At the PBEsol level, ZrSi₅N₈ (I4̄) (using the GeSi₅N₈ cell parameters) shows a calculated smallest direct gap of 3.507 eV.
At the PBEsol level, CuBiF₄ (Cmmm) (at 8 gigapascals) (remark: doubtful) shows a density of states within about 0.2 eV of the Fermi level of 0.363 states/eV per atom.
At the rigid-ion Morse (force field) level, MgZn₅O₆ (P3m1) (+3% equibiaxial strain in (101̄0), other strain components zero) shows an energy relative to the unstrained cell of 18.59 meV/atom and a mean in-plane stress, positive in tension of 7.936 GPa.
At the PBEsol level, LiAgCl2 (P4/mmm) shows a calculated smallest direct gap of 3.592 eV.
According to PBE, Mo3TiN4 (R-3m) (on the lattice of Zr3TiN4) has a density of states within about 0.2 eV of the Fermi level of 0.757 states/eV per atom.
At the PBEsol level, ordered In₀.₅Al₀.₅P (R3m) (using the GaAlP₂ cell parameters) shows a hole mass (harmonic mean over directions) of 0.290 m_e.
At the SevenNet-l3i5 (machine-learned potential) level, Mn3Ni3AsP2 (P-6) (remark: not the ground state) shows a volume of 11.9 Å³ per atom.
At the PBE level, MoFe (Cmme) shows a calculated band gap of 0.00 eV.
At the PBE+U level, Rb2NiC2O6 (Fdd2) shows a largest spin moment on one atom of 1.780 μB.
At the SCAN level, rock-salt SrO (Fm-3m) (-2% uniaxial strain along [001]) shows a volume of 17.0 Å³ per atom. Experiment gives unstrained SrO (Fm-3m) a volume of 17.19 Å³/atom (298 K, diffraction).
According to GFN1-xTB (tight binding), SnSi₆C₇ (I4̄m2) has a calculated smallest direct gap of 2.055 eV.
According to PBEsol, TaSi2CGe2 (P3m1) (at 6 GPa) (remark: doubtful: the cells may differ in a second way, such as a distortion that only some of them made, so their differences needn't come from the stated change) has a lattice constant a of 2.963 Å, a lattice constant c of 11.57 Å, a density of 7.445 g/cm³, a mean distance to the nearest neighbour of 2.193 Å, a shortest distance from Ge to its first shell of neighbours of 2.388 Å and a longest distance from Ge to its first shell of neighbours of 2.677 Å.